Calculated properties

Calculations on Heusler HfNi₂Sn(110) surface (11.0 Å slab) with HSE06 yield a density of states within about 0.2 eV of the Fermi energy of 0.428 states/eV per atom.
Calculations on ordered PbSe₀.₇₅Te₀.₂₅(100) surface (space group Imm2) (6.2 Å slab) with r2SCAN yield an electron affinity χ of 3.1 eV.
With rMS-RPBEl, we obtain for Pd₃Sb₂(010) surface (space group Ibam) (21.7 Å slab) (remark: doubtful: it includes the strain energy of another functional's geometry) a γ_surf of 0.6 J/m².
With HSE03, we obtain for a neutral Ru vacancy (6-fold site) in Hf4Ru7Si6 (space group Im-3m) (34-atom cell) a density of states within about 0.4 eV of the Fermi energy of 0.506 states/eV per atom.
With r2SCAN, we obtain for the neutral Sc vacancy (VSc) (site 1 of 4) in YSc₄InN₆ (space group P3m1) (36 atoms per supercell, pure elements as reference) an E_f of 9.9 eV.
Calculations on a sheet of H3CdSI3 (space group P1) (4 layers) with r2SCAN+D3(BJ) (remark: doubtful) yield an electron affinity χ of 3.1 eV.
Calculations on CsAlTe₂ (space group C2/c) with HSE06 yield a ΔEf of -1.0 eV atom⁻¹.
Calculations on neutral antisite Au on the Pd sublattice (AuPd) in ScPdAuZn (space group F4̄3m) (32 atoms per supercell, pure elements as reference) with r2SCAN yield an E_f of 0.3 eV.
With HSE06, we obtain for P replacing O (PO) (next to 3 Ga and 1 Ni) in inverse spinel NiGa₂O₄ (space group Imma) (1 in every 16 substituted) (remark: not the ground state) a calculated largest Eg near the Fermi energy of 1.188 eV, a calculated gap between the highest occupied and lowest unoccupied levels of 1.188 eV, a total magnetic moment per cell of 7 Bohr magnetons and a max. atomic spin moment ms of 1.721 Bohr magnetons. In experiments on NiGa2O4 (alloy, Fd-3m), the band gap is 3.8 eV (film, spectroscopic ellipsometry).
Calculations on Zr₃GaN(110) surface (space group Cmcm) (6.4 Å slab) with r2SCAN+D3(BJ)-ATM yield a WF of 3.4 eV.
Calculations on Sr₃CoC₃N₃(0001) surface (space group P6₃/m) (10.7 Å slab) with HSE06 yield a calculated energy gap of 0.7 eV.
With PBEsol, we obtain for Co₂Pd₃Ni(112̄0) surface (space group P3m1) (3.9 Å slab) a calculated energy gap of 0.0 eV.
Calculations on chalcopyrite CdSnP₂ (space group I4̄2d) with HSE06 yield a calculated largest Eg near the Fermi energy of 1.169 eV and a calculated gap between the highest occupied and lowest unoccupied levels of 1.169 eV. Experimentally, CdSnP2 (I-42d) has a band gap of 1.17 eV (chalcopyrite).
With r2SCAN, we obtain for the (110) surface of Y5ScCu4 (space group P4/mmm) (9.7 Å film) a mean nearest-neighbour (NN) spacing of 2.849 Å, a height difference between the highest and lowest nuclei in the film of 7.535 Å and a separation of the closest pair of atoms of 2.786 Å.
Calculations on BaMgCuAs₂ (space group I4̄m2) with mBEEF yield a density of states within about 0.2 eV of the Fermi energy of 0.495 states/eV per atom.
With mBEEF, we obtain for Ti₃Ni₂(110) surface (space group P4/mmm) (8.4 Å slab) (remark: doubtful: it includes the strain energy of another functional's geometry) a γ_surf of 1.7 J/m².
Calculations on CoNiCu₂(112̄0) surface (space group P3m1) (7.4 Å slab) with HSE06 (remark: doubtful: it includes the strain energy of another functional's geometry) yield a γ_surf of 1.5 J/m².
With r2SCAN, we obtain for Cl substituting for Te in AgSbTe2 (space group Fd-3m) (12.5% Cl) a lattice parameter a of 12.16 Å.
Calculations on Pt₅In (space group C2/m) with HSE03 yield a density of states within about 0.4 eV of the Fermi energy of 0.718 states/eV per atom.
With r2SCAN, we obtain for Co₂CuAl₂ (space group Fmmm) a net magnetization of 0.5 μ_B/atom.
With r2SCAN, we obtain for Zn substituting for As (9-fold site) in CaPd6As4 (space group P-6m2) (1 in 12) a density of states within about 0.4 eV of the Fermi energy of 0.455 states/eV per atom.
Calculations on Se replacing S (SeS) in 1T-NbS₂ (with 5.56% selenium) with HSE06+D3(BJ) (remark: doubtful: the cells may differ in a second way, such as a distortion that only some of them made, so their differences needn't come from the stated change) yield a density of states within about 0.4 eV of the Fermi energy of 0.298 states/eV per atom.
With r2SCAN, we obtain for a neutral Zn self-interstitial (Znᵢ) in HgZn₅Te₆ (space group P3m1) (36 atoms per supercell, pure elements as reference) (remark: doubtful: a label or description may not fit the structure that was computed) an E_f of 1.0 eV.
With PBEsol, we obtain for Ru replacing Ir (RuIr) in BaIrNiSi₂ (space group I4̄m2) (1 in every 5 substituted) a density of states within about 0.4 eV of the Fermi energy of 0.531 states/eV per atom.
Calculations on Mg₄Pd₅Bi₄ (space group R3m) with r2SCAN yield a lattice parameter a of 4.615 Å and a cell parameter along the c axis of 44.87 Å.
Calculations on ScTi₅Zn₇ (space group R3m) with PBEsol yield a ΔEf of -0.2 eV atom⁻¹.
Calculations on Sc₈BiSbTe₆ (space group Fmm2) with r2SCAN yield a density of states within about 0.4 eV of the Fermi energy of 0.602 states/eV per atom and an enthalpy of mixing ΔH_mix from the Pmm2 end members Sc₄SbTe₃ and Sc₄BiTe₃ of -0.299 meV per atom.
Calculations on TiMo₃S₂Te₆ (space group P3m1) with r2SCAN+rVV10 yield a density of states within about 0.4 eV of the Fermi energy of 0.265 states/eV per atom.
Calculations on Mn replacing Ni (MnNi) in Ta₃NiS₆ (space group P6₃22) (1 in every 4 substituted) with vdW-DF2 (remark: doubtful: the result may owe much to the strain of another method's geometry) yield a total magnetic moment per cell of 4.253 Bohr magnetons and a max. atomic spin moment ms of 0.776 Bohr magnetons.
Calculations on Li replacing B (LiB) (5-fold site) in MgB₄ (space group Pnma) (1 in every 32 substituted) with LDA yield a ΔE_sub of 3.6 eV.
Calculations on NaZnAsO₄ (space group I4̄) with mBEEF yield an electron band mass of 0.45 mₑ.
Calculations on the neutral Bi vacancy (VBi) in LaBiO₃ (space group P2₁/c) (40 atoms per supercell, pure elements as reference) with LDA (remark: doubtful: it includes the strain energy of another functional's geometry) yield an E_f of 3.4 eV.